Calculated properties

Task: estimate the r2SCAN+U result for Tb2NiMnO6 in #14 (remark: without LO-TO splitting).
Answer: maximum zone-center phonon frequency (no LO-TO splitting) 649 cm-1
Experimentally, it has a highest zone-centre phonon of 645 cm⁻¹ (polycrystal, Raman scattering).